Calculated properties

With r2SCAN, we obtain for La6Ni4N6Sb3P (Amm2) a density of states within about 0.4 eV of the Fermi energy of 0.310 states/eV per atom and a formation energy referenced to the I4/mmm phases of La3Ni2N3P2 and La3Ni2N3Sb2 of 0.743 meV per atom.

With PBEsol, we obtain for In substituting for Sn in SnSi3CGe3 (#160) (on 1 of 4 sublattice sites) a density of states within about 0.4 eV of the Fermi energy of 0.116 states/eV per atom.

Calculations on Au substituting for Ge in Hf3Ge2 (P4/mbm) (1 in 12) with PBEsol yield a density of states within about 0.4 eV of the Fermi energy of 0.690 states/eV per atom.

With PBEsol, we obtain for a neutral Se-on-Te antisite (next to 1 Ga and 5 In) in In2GaTe2Se (#107) (30 atoms/cell) a density of states within about 0.4 eV of the Fermi energy of 0.435 states/eV per atom.

With rMS-RPBEl, we obtain for Cu substituting for Ir in IrSb (#194) (on 1 of 24 sublattice sites) a density of states within about 0.4 eV of the Fermi energy of 0.470 states/eV per atom.

With PBEsol, we obtain for Mo substituting for Ti (site 5 of 5) in HfTi5NbN7 (Imm2) (10% Mo) (remark: doubtful: the cells may differ in a second way, such as a distortion that only some of them made, so their differences needn't come from the stated change) a density of states within about 0.4 eV of the Fermi energy of 0.414 states/eV per atom.

Calculations on a neutral W-on-vanadium antisite in V4W5 (#139) (27 atoms/cell) with LDA yield a density of states within about 0.4 eV of the Fermi energy of 0.721 states/eV per atom.

With r2SCAN, we obtain for Ga substituting for Si (5-fold site) in TbIrSi3 (#107) (on 1 of 15 sublattice sites) a density of states within about 0.4 eV of the Fermi energy of 0.559 states/eV per atom, a spin polarization around the Fermi energy of -54.28 %, a total spin magnetic moment of the cell of 29.52 μ_B and a maximum local spin moment of 5.949 μ_B.

With HSE06, we obtain for Fe2CoGe (F-43m) a density of states within about 0.4 eV of the Fermi energy of 0.534 states/eV per atom, a spin polarization around the Fermi energy of -50.41 % and a maximum local spin moment of 3.026 μ_B.

Calculations on TaMo4CN4 (#156) with PBEsol yield a density of states within about 0.4 eV of the Fermi energy of 0.397 states/eV per atom.

Calculations on Mg substituting for Zn (next to 3 Pd) in Ba4PdCuZn2 (#187) (on 1 of 8 sublattice sites) with r2SCAN yield a density of states within about 0.4 eV of the Fermi energy of 0.856 states/eV per atom.

Calculations on Ge substituting for Al in B2 PdAl (#221) (on 1 of 16 sublattice sites) with HSE06 yield a density of states within about 0.4 eV of the Fermi energy of 0.282 states/eV per atom.

Calculations on a neutral W vacancy defect in ZrW2MoS8 (#8) (24 atoms/cell) with rVV10 (remark: doubtful: it relaxed to a cell whose proportions differ from the given one's by over 8%) yield a density of states within about 0.4 eV of the Fermi energy of 0.479 states/eV per atom.

With r2SCAN, we obtain for a neutral Ag vacancy defect in Pd6Ag2B (#225) (36 atoms/cell) (remark: doubtful) a density of states within about 0.4 eV of the Fermi energy of 0.546 states/eV per atom.

Calculations on Au substituting for Pd in PtPd3Ga4 (#146) (on 1 of 12 sublattice sites) with HSEsol yield a density of states within about 0.4 eV of the Fermi energy of 0.154 states/eV per atom.

Calculations on Al substituting for Pt (next to 8 Ag and 4 Pt) in Pt5Ag6 (Cm) (1 in 15) with SG4 yield a density of states within about 0.4 eV of the Fermi energy of 0.522 states/eV per atom.

With r2SCAN+SOC, we obtain for ScIr3B2 (#191) (remark: doubtful: the cell's symmetry or starting geometry may have kept it from a lower structure) a density of states within about 0.4 eV of the Fermi energy of 0.383 states/eV per atom.

With LDA, we obtain for Ga substituting for Sn (7-fold site) in Co3Sn7 (#229) (on 1 of 28 sublattice sites) a density of states within about 0.4 eV of the Fermi energy of 0.464 states/eV per atom.

Calculations on Bi substituting for Si in Co3Al3Si (R-3m) (1 in 4) with v2-sregTM yield a density of states within about 0.4 eV of the Fermi energy of 0.457 states/eV per atom, a spin polarization around the Fermi energy of 5.86 % and a maximum local spin moment of 0.544 μ_B.

With HISS, we obtain for Ti5In6 (#71) a density of states within about 0.4 eV of the Fermi energy of 0.444 states/eV per atom.

Calculations on Mg2FeGa3 (#194) with LDA yield a density of states within about 0.4 eV of the Fermi energy of 0.636 states/eV per atom, a spin polarization around the Fermi energy of -39.09 % and a maximum local spin moment of 1.555 μ_B.

Calculations on a neutral native Zr interstitial in ZrRhAl2 (#123) (32 atoms/cell) with MS0 yield a density of states within about 0.4 eV of the Fermi energy of 0.495 states/eV per atom.

Calculations on Co8Al7W (#139) (pair in the close arrangement) with PBEsol yield a density of states within about 0.4 eV of the Fermi energy of 0.585 states/eV per atom, a spin polarization around the Fermi energy of 27.34 %, a total spin magnetic moment of the cell of 6.521 μ_B, a maximum local spin moment of 0.535 μ_B and a defect pairing energy (negative when pairing is favourable) of -0.151 eV.

With r2SCAN+rVV10, we obtain for InBiSb2Ga2Te9 (Cm) (remark: doubtful: the average over energy may be far from the value at the Fermi level itself, and can even change the other way) a density of states within about 0.4 eV of the Fermi energy of 0.294 states/eV per atom.

Calculations on a neutral Ge vacancy defect (10-fold site) in LaNi6Ge4 (#187) (33 atoms/cell) with HSE06 yield a density of states within about 0.4 eV of the Fermi energy of 0.436 states/eV per atom.

With LDA, we obtain for Ti substituting for Zr in HfZrSbAs (#186) (on 1 of 8 sublattice sites) a density of states within about 0.4 eV of the Fermi energy of 0.336 states/eV per atom.

Calculations on a neutral interstitial C atom in SrAu2Ga2 (#129) (30 atoms/cell) with HSEsol yield a density of states within about 0.4 eV of the Fermi energy of 0.330 states/eV per atom.

Calculations on L21 Co2FeAl with TASK yield a density of states within about 0.4 eV of the Fermi energy of 0.436 states/eV per atom, a spin polarization around the Fermi energy of -22.12 % and a maximum local spin moment of 3.069 μ_B. In the lab, CoFe0.5Al0.5 (Pm-3m) shows an ordered moment of 2.68 μB (film, 10 nm, for Fe, 300 K, XMCD sum rules).

With BEEF-vdW, we obtain for ScPtPd2 (#123) a density of states within about 0.4 eV of the Fermi energy of 0.675 states/eV per atom.

With r2SCAN+SOC, we obtain for Na substituting for Ca (5-fold site) in Ca4Au2Ge (R-3m) (6.25% Na) a density of states within about 0.4 eV of the Fermi energy of 0.347 states/eV per atom.

With r2SCAN, we obtain for a neutral Rh-on-Mg antisite in MgRh2Si (#123) (32 atoms/cell) a density of states within about 0.4 eV of the Fermi energy of 0.362 states/eV per atom.

With r2SCAN+D3(BJ)-ATM, we obtain for a neutral S vacancy (site 1 of 5) in Hf2Zr2TaS10 (P-3m1) (45-atom cell) a density of states within about 0.4 eV of the Fermi energy of 0.321 states/eV per atom.